First-principles data

compound  space group  system  theory  remark  result  experiment
Sc3InN4  I4/mmm  point defect Pb_In, 1 in 4  optB88-vdW  doubtful: it includes the strain energy of another functional's geometry  energy of substitution 2.3 eV  -
Al5InP3As3  Cm  -  r²SCAN  -  mh* (harmonic average over directions) 0.329 m_e; mixing enthalpy with respect to Cm In2PAs and Cm Al2PAs 8.638 meV per atom  -
lonsdaleite elemental silicon(11-20) surface  -  15.3 Å film, hydrogen-capped  r²SCAN  -  electron affinity (EA) 3.5 eV  -
InAlS3  Cm  sheet, 2 layers  r2SCAN+D3(BJ)  doubtful  electron affinity (EA) 5.4 eV  -
TiVSi4(010) surface  Amm2  5.1 Å film  LDA  -  mean nearest-neighbour (NN) spacing 2.443 Å; height difference between the highest and lowest nuclei in the film 3.761 Å; closest atom–atom distance 2.368 Å  -
TaWS2Se2  P3m1  Sb substituting for S (next to 3 Ta), 1 in 8  LDA  doubtful: the average over energy may be far from the value at the Fermi level itself, and can even change the other way  density of electronic states g(E) within roughly 0.4 eV on either side of the Fermi level 0.362 states/eV per atom  -
LiSbTe2(10-10) surface  P-3m1  11.1 Å film  HSE06  -  calculated VBM–CBM gap 1.2 eV  -
θ-tantalum(III) nitride(11-20) surface  P-6m2  8.8 Å film  r²SCAN  -  E_vac − EF 4.6 eV  TaN (phase not stated): work function 4.3 eV (film, approximate, gate metal)
H2MnO2  C2/m  point defect Cu_Mn, 1 in 6  rev-vdW-DF2  -  lattice parameter along the a axis 5.675 Å; unit-cell parameter b 3.308 Å; lattice parameter c 4.611 Å; average bond length at the dopant site (6 nearest neighbors) 2.202 Å; relative variation of the volume per atom -1.447 %  -
GeSi2N4  P2_1/m  neutral point defect Si_Ge, 28-atom cell  PBEsol  -  average outward movement of the atoms coordinating the defect site -0.075 Å; largest displacement of a host atom 0.080 Å  -
InSbSTe2  R3m  -  PBE+D3(BJ)  doubtful: the gap is so narrow that the bands may be crossed or inverted  calculated smallest valence-to-conduction band gap at the same k-point 0.932 eV  -
aluminium (Al)  I4/mmm  point defect Ag_Al, 1 in 36  PBE  -  lattice parameter along the a axis 2.855 Å; lattice parameter c 4.053 Å; average bond length at the dopant site (12 nearest neighbors) 2.872 Å; relative variation of the volume per atom 0.228 %  -
Ga2SeS  R3m  sheet, 2 layers  PBE+D3(BJ)  -  cleavage energy Ecl 0.3 J/m²  -
NbCo3  P63/mmc  (10-10) surface, 9.0 Å film  PBEsol  -  E_vac − EF 4.3 eV  -
B20 nickel monosilicide(001) surface  -  11.3 Å film  PBE  -  E_vac − EF 4.7 eV  NiSi (Pnma): work function 4.82 eV
wurtzite mercury(II) sulfide(11-20) surface  P6_3mc  8.3 Å film  HSE06  -  E_vac − E_VBM 6.3 eV  HgS (phase not stated): ionisation energy 5.9 eV (photoelectric threshold)
Nb3Ga2  P4/mbm  (100) surface, 6.9 Å film  PBEsol  doubtful: it includes the strain energy of another functional's geometry  surface energy per unit area 2.7 J/m²  -
CuAlCr4S8  I-4m2  neutral point defect Cu_S (next to 1 Al and 3 Cr), 28-atom cell  PBE  doubtful: the moment doesn't fit the electron count, so bands are partly filled on this k-mesh  cell spin magnetic moment 23.44 μ_B; largest local spin magnetic moment μ_spin 2.669 μ_B  -
ZrSiO4  I41/amd  (110) surface, 9.4 Å film  PBEsol  -  surface energy per unit area 1.3 J/m²  -
SnSi3CGe3  Pmm2  neutral point defect Sn_Si (next to 2 C), 32-atom cell, from the pure elements  LAK  doubtful: it includes the strain energy of another functional's geometry  formation energy 0.2 eV  -
strontium titanium oxide (SrTiO3)  P4mm  -  SevenNet-0 (machine-learned potential)  -  average volume per atom 12 Å³/atom  SrTiO3 (Pm-3m): volume 11.91 Å³/atom (diffraction)
Pb5SSe4(100) surface  Immm  8.7 Å film  HSE06  -  calculated smallest valence-to-conduction band gap at the same k-point 1.764 eV  -
BeGeAs2  R3m  -  PBEsol  -  average volume per atom 20 Å³/atom  -
potassium ozonide (KO3)  I4/mcm  point defect Cs_K (site 2 of 2), 1 in 8  PBE  -  lattice parameter along the a axis 8.948 Å; lattice parameter c 7.319 Å; average bond length at the dopant site (8 nearest neighbors) 3.106 Å; relative variation of the volume per atom 4.883 %  -